Computed values

Formula & Space group & Case & Method & Remark & Result & lab value \\
\hline
Ti5Ru & Cmmm & +3% uniaxial strain along [100] & r²SCAN & - & volume 16 Å3/atom & - \\
tetragonal ScAl4P5 & I-4 & - & PBEsol & doubtful & electron effective mass m* 0.60 m0 & - \\
tetragonal TiMoN & P4/mmm & - & HSE06 & - & theoretical band gap Eg 0.0 eV & - \\
rhombohedral ordered InAs0.8Sb0.2 & R3m & - & GFN1-xTB (tight binding) & without LO-TO splitting & highest-frequency Γ mode without LO–TO splitting 232 cm-1 & - \\
tetragonal CaZn3O4 & P-4m2 & - & BLYP & - & bulk elastic modulus 126 GPa & - \\
Cs2SnBr2Cl2I2 & Fmmm & - & r²SCAN & - & density 4.148 g/cm3; average nearest-neighbor distance 2.912 Å; a-axis lattice constant 10.76 Å; lattice parameter b 11.26 Å; cell length c 11.49 Å; average nearest-neighbor distance for bromine atoms 2.642 Å & - \\
monoclinic HfMnAu4 & C2/m & - & LDA & - & magnetic moment 0.7 Bohr magnetons per atom & - \\
orthorhombic ordered Hf1.5ZrTi0.5Sn & Fmmm & - & r²SCAN & - & density 9.809 g/cm3; average nearest-neighbor distance 3.100 Å; a-axis lattice constant 8.714 Å; lattice parameter b 8.821 Å; cell length c 8.838 Å; average distance between Zr and its 12 nearest neighbours 3.108 Å & - \\
trigonal SrMgCu2Ag2 & P-3m1 & - & r2SCAN+SOC & - & formation energy -0.1 eV atom⁻¹ & - \\
tetragonal Be2CuScTe4 & I-42m & - & PET-OMat-S (machine-learned potential) & - & G_VRH 15.75 GPa; E_VRH 42.67 GPa; single-crystal elastic constant C11 61.39 GPa; single-crystal elastic constant C12 37.64 GPa; single-crystal elastic constant C13 42.26 GPa; single-crystal elastic constant C33 81.41 GPa & - \\
CrP & I41md & on the lattice of VP & r²SCAN & doubtful; without LO-TO splitting & highest-frequency Γ mode without LO–TO splitting 379 cm-1 & - \\
orthorhombic Al3BP3As & Pmm2 & - & r²SCAN & - & a-axis lattice constant 3.708 Å; lattice parameter b 7.514 Å; cell length c 5.337 Å; density 2.899 g/cm3; average nearest-neighbor distance 2.210 Å; shortest B–neighbor distance in the first coordination shell 2.014 Å & - \\
hexagonal HfPdGe & P-6m2 & - & r²SCAN & - & volume 17 Å3/atom & - \\
tetragonal CuMnAs & P4/nmm & -2% biaxial strain in the (001) plane & r²SCAN & not the ground state; doubtful: it relaxed to a cell whose proportions differ from the given one's by over 8%; without LO-TO splitting & highest-frequency Γ mode without LO–TO splitting 211 cm-1 & - \\
trigonal AgSnGaF6 & P3 & - & LDA & - & volume 12 Å3/atom & - \\
tetragonal BeHgGe2As4 & I-42m & - & PET-MAD-S 1.6 (machine-learned potential) & - & G_VRH 37.48 GPa; E_VRH 94.59 GPa; single-crystal elastic constant C11 104.0 GPa; single-crystal elastic constant C12 48.89 GPa; single-crystal elastic constant C13 49.00 GPa; single-crystal elastic constant C33 94.78 GPa & - \\
rhombohedral RbCeS2 & R-3m & - & BEEF-vdW & - & volume 31 Å3/atom & volume 29.77 Å³/atom (293 K, diffraction) \\
Cs2LiAlCl6 & Fm-3m & on the lattice of Cs2LiScCl6 & DD-RSH-CAM & - & theoretical band gap Eg 7.0 eV & - \\
diamond (C) & - & - & LDA & - & volume 6 Å3/atom & volume 5.67 Å³/atom (323 K, diffraction) \\
orthorhombic NbCo5 & Cmmm & on the lattice of NbIr5 & PBEsol & - & lowest zone-center optical phonon frequency (negative if imaginary) 35.66 cm-1 & - \\
monoclinic SnNb2O6 & C2/c & -2.4% uniaxial strain along [100] & PBEsol & - & strain energy 3.063 meV/atom; axial stress under uniaxial loading (tensile positive) -3.128 GPa & - \\
tetragonal MgY2ScN & P4/mmm & - & AM05 & - & volume 21 Å3/atom & - \\
triclinic RbGaGeBr5Cl & P1 & - & PBEsol & - & formation energy -1.1 eV atom⁻¹ & - \\
Al3PAs2 & P3m1 & +0.8% biaxial strain in the (0001) plane & r²SCAN & - & a-axis lattice constant 3.997 Å; cell length c 9.676 Å; density 3.248 g/cm3; average nearest-neighbor distance 2.420 Å; shortest As–neighbor distance in the first coordination shell 2.451 Å; longest As–X distance (X = first-shell neighbor) 2.458 Å & - \\